First-principles data

rev-vdW-DF2 predicts that a two-dimensional (2D) nanosheet of CrAgP2Se6 in C2 (layer number N = 1) has a cleavage energy of 0.28 J/m2.

MACE-MPA-0 (machine-learned potential) predicts that a neutral S vacancy in a sheet of GeSSe (36-atom cell, from the pure elements) has an E_form of 0.38 eV.

r2SCAN gives a neutral Y vacancy in YB6 in Pm-3m (28-atom cell) a mean outward displacement of first-shell atoms from the defect site of -0.010 Å and a largest displacement magnitude among host-lattice atoms of 0.013 Å.

PBE gives B substituting for C (next to 6 Ti) in WTi3C4 in R-3m (6.25% B) a cell parameter a of 3.071 Å, a cell parameter along the c axis of 30.25 Å, an average bond length at the dopant site (6 nearest neighbors) of 2.201 Å and a per-atom volume change ΔV/V_0 of 0.657 %.

PBEsol predicts that a (111) slab of vacancy-ordered double perovskite cesium hexabromostannate in Fm-3m (6.2 Å thick layer) has a calculated minimum vertical band gap of 1.793 eV.

PBEsol gives a two-dimensional (2D) nanosheet of As2Se2S a calculated energy band gap of 1.98 eV.

HSE06 predicts that a two-dimensional (2D) nanosheet of WTe2 (tungsten ditelluride) has an IP of 5.03 eV.

In the lab, bulk HfGeTe4 (Cmc21) shows a band gap of 0.6 eV (UV-vis-NIR absorption). PBE0@PBE gives a (110) slab of HfGeTe4 in Cmc21 (7.7 Å thick layer) a calculated energy band gap of 1.63 eV.

PBE gives a Eu-for-In substitution (Eu_{In}) in luzonite-type Ga3InN4 (1 of 4 replaced) a cell parameter a of 4.699 Å, an average bond length at the dopant site (4 nearest neighbors) of 2.244 Å and a per-atom volume change ΔV/V_0 of 1.521 %.

PBE+D3(BJ) predicts that Bi4Sb2Te9 in C2/m has a volume per atom of 33.0 Å³ per atom.

PBE gives Sn7Ge in P-43m a bulk modulus B of 38 GPa.

PBE gives a (110) slab of PtSn4-type Sn4Ir (8.4 Å thick layer) an average nearest-neighbour interatomic distance of 2.694 Å, a film thickness (nucleus to nucleus) of 7.541 Å and a minimum interatomic distance of 2.666 Å.

rev-vdW-DF2 predicts that a neutral B monovacancy (V_{B}) in SbBN2 in P-3m1 (32 atoms per supercell) (remark: doubtful: the moment doesn't fit the electron count, so bands are partly filled on this k-mesh) has a total spin magnetic moment of the cell of 1.326 μB and a largest local magnetic moment (spin contribution) of 0.307 μB.

PBEsol gives a neutral Mg-on-Cd antisite defect (Mg_{Cd}) (site 1 of 2) in Zn3Cd2Mg3Se8 in Cmm2 (32 atoms per supercell) a mean outward displacement of first-shell atoms from the defect site of -0.056 Å and a largest displacement magnitude among host-lattice atoms of 0.067 Å.

PBE gives a neutral Sc monovacancy (V_{Sc}) in ZnSc2S4 in Fd-3m (28 atoms per supercell) a mean outward displacement of first-shell atoms from the defect site of 0.098 Å and a largest displacement magnitude among host-lattice atoms of 0.197 Å.

LDA gives AgCuO in Cmme (remark: doubtful: it relaxed to a cell whose proportions differ from the given one's by over 8%) a formation enthalpy of -0.35 eV/atom.